Formula	Symmetry	System	measured	Functional	Remark	Result
SrCaO2	R-3m	-1.2% uniaxial strain along [0001]	-	LDA	doubtful: the differences between the cells may be largely numerical noise or rounding	mean electron effective mass 0.53 electron masses
BaNb3O6	R3m	-	volume 13.19 Å³/atom (diffraction)	PBEsol	-	volume 12 Å³ per atom
Mo2SeTe3	-	sheet, -0.5% uniaxial strain in its plane, at right angles to a shortest lattice vector	-	optB88-vdW	doubtful	electron affinity 3.8 eV
RbHf2PCl6	P4/mmm	-	-	r2SCAN+rVV10	-	theoretical band gap 0.0 eV
TiNb4C2N3	R-3m	-	-	PET-MAD-S 1.6 (machine-learned potential)	-	formation energy -1.1 eV per atom
PbSc4Te7	P-3m1	-	-	rev-vdW-DF2	-	mean electron effective mass 0.75 electron masses
TaH2	Fm-3m	-	-	CHGNet 0.3.0 (machine-learned potential)	without LO-TO splitting	highest zone-center phonon frequency 999 cm⁻¹
Li2BiNbO6	R3	-1.5% biaxial strain in the (0001) plane, other dimensions held	-	PBEsol	-	mean distance to the nearest neighbour 1.948 Å; shortest distance from Nb to its first shell of neighbours 1.920 Å; longest distance from Nb to its first shell of neighbours 2.039 Å